A freestanding sheet of 1T-TaS₂ (P3̄m1) (2 layers) was studied in PBE, where its density of states within about 0.2 eV of the Fermi level equals 0.486 states/eV per atom.

Within HSE06@PBE, V(Mg)⁰ in MgZnHf₂O₆ (R3) (40-atom cell) is found to have a calculated widest gap near the Fermi level of 4.850 eV, a calculated gap between filled and empty levels of 0.536 eV, a net spin moment of the cell of 2 μB and a largest spin moment on one atom of 0.201 μB.

Within PBEsol, In₂GaAlO₆ (P6̄m2) is found to have a calculated widest gap near the Fermi level of 1.844 eV and a calculated gap between filled and empty levels of 1.844 eV.

Ca₂ZrHfO₆ (R3m) was studied in PBE, where its mean electron effective mass equals 0.48 m_e.

The (010) surface of GdScSi2 (Amm2) (12.5 Å film) was studied in r²SCAN, where its density of states within about 0.2 eV of the Fermi level equals 0.594 states/eV per atom, its spin polarisation near the Fermi level equals 14.55 % and its largest spin moment on one atom equals 7.271 μB.

Within PBEsol, the (001) surface of MnP-type IrSi (Pnma) (12.5 Å film) is found to have a density of states within about 0.2 eV of the Fermi level of 0.463 states/eV per atom.

Within mBJ, SnSiO₄ (Cmmm) (under +1.5% of biaxial strain in the (010) plane ({110} on the underlying tetragonal axes)) is found to have a calculated widest gap near the Fermi level of 3.399 eV and a calculated gap between filled and empty levels of 3.399 eV.

The (010) surface of LiTi₂O₄ (Imm2) (10.0 Å film) was studied in PBEsol, where its surface energy equals 0.75 J/m2.

Within PBE, the (101̄0) surface of ZrN (P6₃/mmc) (10.9 Å film) is found to have a density of states within about 0.2 eV of the Fermi level of 0.400 states/eV per atom.

Y substituting for Sr in SrHfP2 (R-3m) (1 in 7) was studied in MACE-MPA-0 (machine-learned potential), where its substitution energy equals -0.73 eV.

Within GFN1-xTB (tight binding), Liᵢ⁰ in Ge₂Si₃ (Cm) (30-atom cell) is found to have a calculated widest gap near the Fermi level of 0.364 eV and a calculated gap between filled and empty levels of 0.000 eV.

A freestanding sheet of 4H-SnS₂ (4 layers) was studied in PBEsol+D3(BJ)+SOC (remark: doubtful), where its ionization energy equals 6.61 eV. When SnS2 (P-3m1) is measured, the ionisation energy is 6.44 eV (single crystal, 300 K, slight surface contamination, possible band bending, XPS).

Within PBE, CaPd₂Ge₂ (I4/mmm) is found to have a lattice constant a of 4.351 Å and a lattice constant c of 10.19 Å. Measurements on it find a = 4.322, c = 9.967 Å (ThCr2Si2-type tetragonal, 300 K, powder XRD).

Within PBEsol, the (112̄0) surface of ScAlN₂ (R3̄m) (9.1 Å film) is found to have an electron affinity of 2.95 eV.

A neutral Si vacancy (site 1 of 3) in Ti4Si3Ge (P2/m) (32-atom cell, from the pure elements) was studied in PBEsol, where its formation energy equals 2.38 eV.

Within PBEsol, Li(Ag) in CoAgCu₂ (Pmm2) (12.5% Li) is found to have a density of states within about 0.4 eV of the Fermi level of 0.825 states/eV per atom, a spin polarisation near the Fermi level of -59.40 %, a net spin moment of the cell of 12.05 μB and a largest spin moment on one atom of 1.528 μB.

The (100) surface of GeSiO₄ (P4̄2₁m) (8.7 Å film) was studied in PBEsol+D3(BJ) (remark: doubtful: it includes the strain energy of another functional's geometry), where its surface energy equals 1.54 J/m2.

Within HSE06, Hᵢ⁰ in cubic InP (F4̄3m) (32-atom cell) is found to have a calculated gap between filled and empty levels of 0.000 eV.

In2Si2O7 (C2/m) was studied in PBEsol, where its volume equals 12.1 Å³/atom. In experiments on it, the volume is 11.89 Å³/atom (300 K, diffraction).

Within r2SCAN+D3(BJ), a sheet of W2S3Te (Pmn21) (2 layers) (remark: doubtful) is found to have an ionization energy of 5.91 eV.

Within PBEsol, a freestanding sheet of In₃Sb₃SeS₂Te₆ is found to have a mean distance to the nearest neighbour of 2.832 Å, a height between the outermost atoms of 6.914 Å, a lattice constant a of 7.168 Å, a mean distance from Se to its 3 nearest neighbours of 2.811 Å and a mean distance from S to its 3 nearest neighbours of 2.684 Å.

Al₅P₂As₃ (I4̄m2) was studied in PBEsol, where its volume equals 21.9 Å³/atom.

Within MACE-MPA-0+D3(BJ) (machine-learned potential), the (010) surface of Ga₅P₄As (Cm) (7.9 Å film) is found to have a surface energy of 0.95 J/m2.

Within PBE, V(Cd)⁰ (site 2 of 6) in Cd₆SSe₅ (Cm) (24-atom cell) is found to have a mean outward shift of the defect site's first shell of neighbours of -0.074 Å and a largest shift of a host atom of 0.158 Å.